First-principles data

K3Au5Tl (space group Imma); PBE; density ρ: 8.75 g/cm3; formation energy ΔEcp relative to the most competing phases: 0 meV/atom; crystal binding energy relative to isolated atoms: 2.50 eV atom⁻¹; density of states at the Fermi level: 0.296 per eV per atom
BaCdS2 (space group R-3m, #166); r²SCAN; density ρ: 5.02 g/cm3; formation energy ΔEcp relative to the most competing phases: 140 meV/atom; crystal binding energy relative to isolated atoms: 3.75 eV atom⁻¹
spinel ZnCr2S4 (space group Fd-3m, #227); r²SCAN; mean atomic volume: 17.9 A^3/atom [experimental value: volume 17.72 Å³/atom (diffraction)]
Li2Al2SeS3 (space group Pc, #7); an optimally tuned hybrid (PBE-based); tuned SR EXX fraction: 42.3 %; mean-square spread of the Wannier orbital chosen for optimal tuning: 2.10 Å²